DFT results

| formula | space group | system | theory | result | experiment |
|---|---|---|---|---|---|
| intermetallic CuAl5 | R-3c, rhombohedral | - | EAM (force field) | bulk modulus B0 91 GPa | - |
| wurtzite InAs | P63mc | +0.5% biaxial strain in the (11-20) plane | DFT (LDA) | cell volume per atom 27.8 Å^3/atom | unstrained InAs (F-43m): volume 27.79 Å³/atom (diffraction) |
| InAlN2 | P3m1 | +1% uniaxial strain along [0001] | WC | cell volume per atom 13.0 Å^3/atom | - |
| W3Ta2C2N3 | Pm, monoclinic | - | TPSS | near-Fermi-level density of states (DOS, window half-width ≈ 0.2 eV) 0.205 states/eV per atom | - |
| hafnium titanium oxide (HfTiO4) | I-4m2, tetragonal | - | DFT (LDA) | theoretical band-gap energy 2.17 eV | HfTiO4 (orthorhombic, Pbcn): optical gap 3.42 eV (film, annealed, indirect allowed transition, XPS Hf:Ti 0.38:0.62, optical absorption) |
| Hg3AsSe4I | P63mc | at 3 GPa | DFT (PBEsol) | a 7.658 Å; c-axis length 9.130 Å; ρ_calc 8.018 g/cm³; average nearest-neighbor distance 2.563 Å; min. Se–1NN distance 2.423 Å; largest Se–ligand distance in the first coordination shell 2.638 Å | Hg3AsSe4I (hexagonal, P63mc) at ambient pressure: a = 7.69, c = 9.968 Å |
| intermetallic MnCo3 | Pm-3m, cubic | - | DFT (PBEsol) | a 3.438 Å; ρ_calc 9.467 g/cm³; average nearest-neighbor distance 2.431 Å | - |
| titanium bismuth iron oxide (TiBiFe2O6) | R3, rhombohedral | - | revPBE | net magnetization 0.01 μB/atom | - |
| aluminum arsenide (AlAs) | - | -1.5% biaxial strain parallel to (001) | PBE+D3(BJ) | strain-induced change in total energy 3.600 meV atom⁻¹; average in-plane stress (tensile positive) -1.712 GPa | - |
| magnesium zirconium nitride (MgZrN2) | R-3m, rhombohedral | - | PET-OMat-S+D3(BJ) (machine-learned potential) | bulk modulus B0 186 GPa | - |
| manganese platinum silver germanide (MnPtAgGe) | F-43m, cubic | - | PW91 | near-Fermi-level density of states (DOS, window half-width ≈ 0.2 eV) 0.361 states/eV per atom; average Fermi velocity 5.726 10⁵ m/s; spin polarization near the Fermi level -2.10 %; maximum site-projected spin moment 3.810 μ_B | - |
| Mg2Zn3O5 | Imm2 | - | rigid-ion Morse (force field) | softest optical mode frequency at q = 0 (negative if unstable) 79.44 cm-1 | - |
| BaFe2S3 | Cmcm | +3% shear strain between [100] and [001] | AM05 | near-Fermi-level density of states (DOS, window half-width ≈ 0.4 eV) 0.627 states/eV per atom | - |
| HfSSe | - | sheet | HSE06@PBE | ionization potential (IP) 6.29 eV | - |
| manganese nickel fluoride (MnNiF4) | Cmmm, orthorhombic | ε = -2.4% along [100], all other strain components zero | DFT (PBEsol) | maximum site-projected spin moment 4.313 μ_B; axial stress under uniaxial loading (tensile positive) -5.076 GPa | - |
| Ti3VSi8 | Amm2 | - | DFT (LDA) | ΔHf -0.60 eV per atom | - |